Crystal & Space group & System & Method & Remark & Volume per atom [Å^3/atom] & experiment \\
\hline
IrMoO$_{5}$ & Amm2, #38 & -1.5% equibiaxial strain in (001) & PBE & - & 13 & - \\
TiNbCo$_{6}$ & P4/mmm, #123 & +0.75% equibiaxial strain in (001) & r2SCAN & - & 11 & - \\
NbWAs2P2 & Cm & -3% uniaxial strain along [001] & PET-OMat-S (machine-learned potential) & - & 17 & - \\
LaAgTi$_{2}$O$_{6}$ & P4/mmm, #123 & +1.2% equibiaxial strain in (001) & PBEsol & - & 12 & - \\
MgScGaO$_{4}$ & R3m, #160 & +1.6% equibiaxial strain in (0001) & PET-OMAD-S (machine-learned potential) & - & 11 & - \\
EuGe2-type CaSi$_{2}$ & P$\bar{3}$m1, #164 & - & LAK & - & 22 & volume 22.25 Å³/atom (diffraction) \\
CdCu$_{3}$SnSiO$_{8}$ & R3m, #160 & - & MACE-MPA-0 (machine-learned potential) & - & 12 & - \\
TiMo$_{2}$ & I4/mmm, #139 & - & PBEsol & - & 15 & - \\
Mg2SnSiN4 & Aem2 & - & LDA & doubtful: the cell isn't fully relaxed & 12 & - \\
ZrTaSi & Ima2 & - & MACE-MPA-0 (machine-learned potential) & - & 18 & - \\
PbCdTe$_{2}$ & P$\bar{6}$m2, #187 & at 3 GPa & rev-vdW-DF2 & - & 37 & - \\
BeLa3PS4 & P-43m & +2% biaxial strain in the (001) plane & PET-OMAD-S (machine-learned potential) & - & 25 & - \\
L10 FePd & P4/mmm & at 5 GPa & PBE & - & 14 & - \\
AlBNP & P$\bar{6}$m2, #187 & -1% equibiaxial strain in (0001) & PET-OMat-S+D3(BJ) (machine-learned potential) & - & 14 & - \\
Sn$_{3}$Bi$_{2}$ & Pn$\bar{3}$m, #224 & uniaxial strain ε = +1.5% along [111] & MACE-MPA-0 (machine-learned potential) & - & 40 & - \\
FeCo2Ni & P4/mmm & - & r2SCAN & - & 11 & - \\